First-principles data

CuK4CsO2Se (P4/mmm), +0.75% strain applied along the [001] axis; HISS; calculated band-gap energy: 3.1 eV
NiB (Cmcm), +4.5% shear strain between [100] and [010]; hybrid DFT (HSE06); calculated band-gap energy: 0.0 eV; vs lab value: unstrained NiB (Cmcm): band gap = 0 eV (metallic, no gap)
PdCu4La (F-43m); HISS; calculated band-gap energy: 0.0 eV
Hf3S4Te2 (C2/m); HISS; calculated band-gap energy: 0.0 eV
RhKSe2 (R3m), +3% biaxial strain parallel to (0001); hybrid DFT (HSE06); calculated band-gap energy: 1.6 eV
CuAuCaGe2 (I-4m2); DFT-PBEsol; calculated band-gap energy: 0.0 eV
Ba3Ga2O6 (I4/mmm); mBJ; calculated band-gap energy: 2.9 eV
ordered InP0.8Sb0.2 (Imm2), -1.2% biaxial strain parallel to (100); hybrid DFT (HSE06); calculated band-gap energy: 0.8 eV
hexagonal ZnS, +4.5% [0001]/[11-20] shear strain; mTASK; calculated band-gap energy: 4.1 eV; vs lab value: unstrained ZnS (2H, P63mc): band gap = 3.91 eV (2 K, gap at Gamma)
AcSBr (P4/nmm), +2.4% strain applied along the [001] axis; hybrid DFT (HSE06); calculated band-gap energy: 4.1 eV
InRuBa2O6 (Fm-3m), +1.5% biaxial strain parallel to (111); AM05 (remark: not the ground state); calculated band-gap energy: 0.2 eV
β-TeO3, -4.5% biaxial strain parallel to (11-20); DFT (r2SCAN); calculated band-gap energy: 2.4 eV; vs lab value: unstrained TeO3 (VF3-type rhombohedral (phase I, beta-TeO3), R-3c): band gap = 3.25 eV (powder)
Cs2K3NaH4F2 (C2), +1.5% biaxial strain in the (001) plane, other dimensions held; hybrid DFT (HSE06); calculated band-gap energy: 4.2 eV
TiTaC2 (P4/mmm); DFT (LDA); calculated band-gap energy: 0.0 eV
Na4HgP2 (R-3m); DFT (LDA); calculated band-gap energy: 0.9 eV
Al2Ru3Ti (Cmmm); r²SCAN+SOC; calculated band-gap energy: 0.0 eV